Simulation summary

## bcc vanadium
r2SCAN meta-GGA results
density of states within about 0.2 eV of the Fermi energy: 1.657 states/eV per atom
average Fermi velocity: 4.137 10⁵ m/s
Hill shear modulus: 28.88 GPa
Hill-averaged Young's modulus: 82.54 GPa
second-order elastic constant C11: 278.7 GPa
second-order elastic constant C12: 152.3 GPa
measured: shear modulus = 48.1 GPa (ultrasonic), Young's modulus = 131 GPa (bcc, 298 K), C11 = 229 GPa (bcc), C12 = 119 GPa (cubic, single crystal, 293 K)

## Ga₄Sb₃P in P-43m, no. 215
SCAN results
remark: doubtful: it includes the strain energy of another functional's geometry
ΔE_mix vs. F-43m GaSb and F-43m GaP: 53.26 meV/atom

## calcite-type ScBO3 in R-3c
DFT (PBEsol) results
remark: without LO-TO splitting
highest phonon wavenumber at q = 0 (without LO–TO splitting): 1216 cm-1

## Y₂SbP in P4/mmm, no. 123
PET-OMAD-S (machine-learned potential) results
K_0: 75 GPa

## rock-salt tin telluride in Fm-3m, no. 225
DFT (PBE) results
K_0: 41 GPa
measured: bulk modulus = 42 GPa (rock-salt)

## cubic antiperovskite Ca₃NSb
MACE-MPA-0 (machine-learned potential) results
volume per atom: 23.1 Å3/atom
measured: volume = 22.87 Å³/atom (diffraction)

## tetragonal platinum(II) sulfide, under 2.5 GPa
PET-OMAD-S (machine-learned potential) results
remark: without LO-TO splitting
highest phonon wavenumber at q = 0 (without LO–TO splitting): 473 cm-1

## cadmium sulfide in Cmc2₁, no. 36
DFT (PBEsol) results
volume per atom: 24.8 Å3/atom
measured: CdS (F-43m): volume = 24.81 Å³/atom (diffraction)

## ZrSiC2 in P63mc
MS2 results
remark: doubtful: it includes the strain energy of another functional's geometry
ΔH_f: 0.06 eV atom⁻¹

## Cd₂HgS₃ in P3m1, no. 156
PBE+D3 results
calculated minimum vertical band gap: 0.405 eV

## B1 lithium chloride
DFT (PBE) results
polycrystalline longitudinal elastic wave velocity v_l: 5.351 km s⁻¹
isotropic aggregate V_S: 3.145 km s⁻¹
Debye temperature from elastic constants: 403.1 K
measured: longitudinal speed of sound = 5.273 km/s (rock salt, 295 K, Hill average of measured single-crystal constants, ultrasonic pulse), transverse speed of sound = 3.052 km/s (rock salt, 295 K, Hill average of single-crystal constants, ultrasonic pulse), Debye temperature = 429 K (from elastic constants, ultrasonic elastic constants at low temperature)

## MgZnO₂ in P-4m2, no. 115, under biaxial strain of -1% in the (100) plane
DFT (PBEsol) results
lattice parameter c: 4.436 Å
ρ_calc: 4.324 g/cm^3
nearest-neighbor distance averaged over all atoms: 1.962 Å
minimum distance from Mg to its nearest neighbors: 1.957 Å
maximum distance from Mg to its first-shell neighbors: 1.961 Å
strain perpendicular to the (100) plane: 0.849 %

## epsilon-zirconium dihydride
WC results
density of states within about 0.2 eV of the Fermi energy: 0.194 states/eV per atom
average Fermi velocity: 4.505 10⁵ m/s

## TiSi3C4 in P-4m2, +1% biaxial strain in the (001) plane
DFT (PBEsol) results
cell length a: 3.157 Å
lattice parameter c: 8.903 Å
ρ_calc: 3.372 g/cm^3
nearest-neighbor distance averaged over all atoms: 1.913 Å
minimum distance from Si to its nearest neighbors: 1.894 Å
maximum distance from Si to its first-shell neighbors: 1.916 Å

## B₂NP in P3m1, no. 156, shear strain of +1.8% between the [11-20] and [1-100] directions
RPBE results
E(ε) − E(0): 1.507 meV/atom
shear stress: 2.975 GPa

## K4BrF3 in Pm-3m
DFT (PBEsol) results
m_h* (harmonic average over directions): 1.774 m0
Hill shear modulus: 12.77 GPa
Hill-averaged Young's modulus: 32.33 GPa
highest Gamma-point phonon wavenumber of the calculated cell: 258.3 cm-1
ν (Hill average): 0.266
polycrystalline longitudinal elastic wave velocity v_l: 4.013 km s⁻¹

## AgSn₃ in P-3m1, no. 164
AM05 results
remark: doubtful: the cell is unstable against strain in DFT
second-order elastic constant C11: 67.24 GPa
second-order elastic constant C12: 58.37 GPa
second-order elastic constant C13: 43.63 GPa
second-order elastic constant C33: 96.36 GPa
second-order elastic constant C44: -11.46 GPa

## RuSe2 in Pa-3
HSE06@PBE results
calculated minimum vertical band gap: 1.109 eV

## NbCo₂Al in P4/mmm, no. 123
DFT (PBEsol) results
ΔH_f: -0.38 eV atom⁻¹

## PdAgSnSb in P3m1, no. 156
PW91 results
density of states within about 0.2 eV of the Fermi energy: 0.417 states/eV per atom
average Fermi velocity: 8.148 10⁵ m/s

## O3-sodium cobalt oxide
PET-OMAD-S (machine-learned potential) results
volume per atom: 9.3 Å3/atom

## epsilon-dititanium nitride, under biaxial strain of +1.2% in the (001) plane
AM05 results
density of states within about 0.2 eV of the Fermi energy: 0.473 states/eV per atom

## InAu₂Sb in P-6m2, no. 187
r2SCAN meta-GGA results
K_0: 91 GPa

## CuNiAl₂ in Fm-3m, no. 225
DFT-LDA results
density of states within about 0.2 eV of the Fermi energy: 0.219 states/eV per atom
average Fermi velocity: 10.54 10⁵ m/s
Hill shear modulus: 70.28 GPa
Hill-averaged Young's modulus: 184.9 GPa
second-order elastic constant C11: 207.4 GPa
second-order elastic constant C12: 146.9 GPa

## TiRuAgAl in I-4m2, no. 119
PET-MAD-S 1.6 (machine-learned potential) results
volume per atom: 15.1 Å3/atom

## B3 zinc oxide
RPBE results
volume per atom: 12.8 Å3/atom
measured: ZnO (P63mc): volume = 11.90 Å³/atom (293 K, diffraction)

## Mg2Si in Fm-3m, +0.8% uniaxial strain along [111]
DFT (PBEsol) results
cell length a: 6.335 Å
ρ_calc: 2.004 g/cm^3
nearest-neighbor distance averaged over all atoms: 2.738 Å
minimum distance from Mg to its nearest neighbors: 2.738 Å
maximum distance from Mg to its first-shell neighbors: 2.757 Å
avg. transverse strain ε_T: -0.119 %
measured: unstrained Mg2Si (fluorite, Fm-3m): density = 1.95 g/cm³ (calculated from lattice constant); unstrained Mg2Si (β, cubic, Fm-3m): a = 6.39 Å (precipitate phase in Al-Mg-Si alloys)

## antifluorite Li2Se in Fm-3m, +1% uniaxial strain along [111]
GW (G0W0 from PBE) results
calculated E_gap: 4.39 eV

## hexagonal titanium diboride, under biaxial strain of -1.5% in the (0001) plane
PET-MAD-S 1.6 (machine-learned potential) results
volume per atom: 8.3 Å3/atom
measured: unstrained TiB2 (P6/mmm): volume = 8.55 Å³/atom (diffraction)

## Al₂PAs in P-4m2, no. 115, under biaxial strain of +1% in the (001) plane
PBE+D3(BJ) results
conduction-band effective mass: 0.29 m0

## YP in Fm-3m
AM05 results
volume per atom: 22.1 Å3/atom
measured: volume = 22.69 Å³/atom (diffraction)

## zinc-blende aluminum phosphide
GFN1-xTB (tight binding) results
volume per atom: 21.5 Å3/atom